First-principles data

When KAg2PS4 (I-42m) is measured, the band gap is 2.92 eV (powder, optical absorption edge). At the an optimally tuned hybrid with spin-orbit coupling level, KAg2PS4 (space group I-42m) (on the r2SCAN structure) shows a calculated band gap of 2.86 eV.